Al2CNOY (R-3m) | MACE-MPA-0 (machine-learned potential) | V/N 12.4 Å3/atom
Ag2Cs2KRbSb2 (Pm) | DFT (LDA) | V/N 34.9 Å3/atom
C3NbTaV (P4mm) | PET-OMat-S (machine-learned potential) | V/N 10.7 Å3/atom
FeNb2V3 (R-3m), biaxial ε_∥ = -3%, (0001) plane | DFT-r2SCAN | V/N 14.1 Å3/atom
Mo2Ti3 (R-3m) | DFT (LDA) | V/N 15.3 Å3/atom
Al2Mg5Ti (C222) | MACE-MPA-0 (machine-learned potential) | V/N 19.9 Å3/atom
Cu3Au-type GeMn3, uniaxial strain ∥ [001]: +2.4% | DFT-r2SCAN | V/N 13.7 Å3/atom
Cs2SrZn2Se3S (Cm) | DFT-PBEsol | V/N 29.4 Å3/atom
iron monoaluminide (FeAl) (Imma), at a pressure of 6 GPa | DFT-PBEsol | V/N 11.3 Å3/atom [expt.: FeAl (Pm-3m) at ambient pressure: volume 12.32 Å³/atom (diffraction)]
AlNY3 (Pm-3m), biaxial ε_∥ = +0.8%, (111) plane | DFT-PBEsol | V/N 21.3 Å3/atom
Ag2BaCaF2Te2 (P4mm) | r²SCAN-L | V/N 23.0 Å3/atom
AuGaMgSr (R3m) | MACE-MPA-0 (machine-learned potential) | V/N 26.2 Å3/atom